According to PBE+D3(BJ), Mo1 S4 W1 (P-6m2) has an energy of formation of -0.98 eV per atom.
According to DFT-r2SCAN, Ag4 La1 Th1 (P6/mmm) (1:1 superlattice) has a volume of 23.7 Å³ per atom.
According to WC, Ge2 Sc1 V1 (Pmn2₁) has an energy of formation of -0.50 eV per atom.
At the DFT-PBEsol level, anti-K2NiF4-type Ca₄As₂O shows a volume of 22.2 Å³ per atom.
At the DFT (LDA) level, Mo (Im-3m) shows a volume of 15.0 Å³ per atom. Experiment gives it a volume of 15.58 Å³/atom (diffraction).
At the PET-MAD-S 1.6 (machine-learned potential) level, Ta1 V1 (Cmmm) (1:1 superlattice) shows a volume of 16.0 Å³ per atom.
According to PET-OMat-S (machine-learned potential), PtAu4 (R-3m) has a volume of 17.4 Å³ per atom.
At the RPBE level, Fe2 Se1 Te1 (P-6m2) shows a density of states within about 0.4 eV of the Fermi level of 1.039 states/eV per atom, a spin polarisation near the Fermi level of -43.69 % and a largest spin moment on one atom of 2.238 μB.
At the DFT-PBEsol level, Al2 As1 In2 P2 Sb1 (Pmm2) (3:3 superlattice) shows an energy of formation of -0.25 eV per atom.
According to DFT-PBE, Ge1 Si6 Sn1 (P3m1) (2:2 superlattice) has a density of 3.317 g/cm³, a mean distance to the nearest neighbour of 2.411 Å, a lattice constant a of 3.975 Å, a lattice constant c of 26.33 Å, a mean distance from Ge to its 4 nearest neighbours of 2.435 Å and a mean distance from Sn to its 4 nearest neighbours of 2.549 Å.
At the MACE-MPA-0 (machine-learned potential) level, CaAl2Si2-type BaCd₂As₂ (P-3m1) shows a volume of 28.3 Å³ per atom.
At the DFT-PBEsol level, cubic BaSnO3 (Pm-3m) shows a lattice constant a of 4.129 Å, a density of 7.173 g/cm³, a mean distance to the nearest neighbour of 2.235 Å and a mean distance from Sn to its 6 nearest neighbours of 2.064 Å. Experimentally, it has a = 4.116 Å (cubic perovskite) and a density of 7.24 g/cm³.